Computed values

Ba4Y2ScSbSe10 (space group Cm) was studied in PET-OMat-S (machine-learned potential), where its volume per atom equals 31 Å^3/atom.
Within r2SCAN meta-GGA, CdZn3S3Se (space group P3m1) is found to have an electron effective mass m* of 0.17 m_e.
Experimentally, Cs (Im-3m) has a volume of 110.45 Å³/atom (5 K, diffraction). Within DFT (PBE), bcc cesium is found to have a volume per atom of 117 Å^3/atom.
Within PW91, CoNi3W8 (space group Pm-3m) is found to have a near-Fermi-level density of states (DOS, window half-width ≈ 0.4 eV) of 1.193 states/eV per atom, an electron spin polarization in an energy window around E_F of -10.28 % and a max. atomic spin moment m_s of 1.050 μ_B.
Within DFT-LDA, manganese germanium nitride (space group P3m1) (+1% (0001) biaxial strain) (remark: not the ground state) is found to have a net magnetic moment μ of 0.6 μ_B/atom.
PbTiO3 (space group Pm-3m) (on the lattice of PbZrO3) was studied in DFT (PBE) (remark: doubtful), where its electron effective mass m* equals 0.78 m_e.
Within DFT (PBE), Sr3Ni6P2As4 (space group Immm) is found to have a max. atomic spin moment m_s of 0.000 μ_B.
Within rev-vdW-DF2, PbSiP2 (space group R3m) is found to have a volume per atom of 26 Å^3/atom.
Within PBE+D3(BJ), PtMoSe3Te (space group P3m1) is found to have a crystallographic density D_x of 8.666 g/cm^3, an average nearest-neighbor distance ⟨d_NN⟩ of 2.576 Å, a length of lattice vector a of 3.376 Å, a unit cell dimension c of 12.72 Å and a mean bond length between the Pt site and its 6 nearest neighbours of 2.639 Å.
LuGaO3 (space group P63/mmc) was studied in PET-OMAD-S (machine-learned potential), where its lowest optical phonon frequency at Γ (imaginary shown as negative) equals 66.25 cm⁻¹.
Re3Pd5 (space group Pmm2) was studied in DFT (PBEsol), where its volume per atom equals 14 Å^3/atom.
SiSnGe2O8 (space group Cmmm) was studied in SevenNet-0 (machine-learned potential), where its lowest optical phonon frequency at Γ (imaginary shown as negative) equals 154.1 cm⁻¹.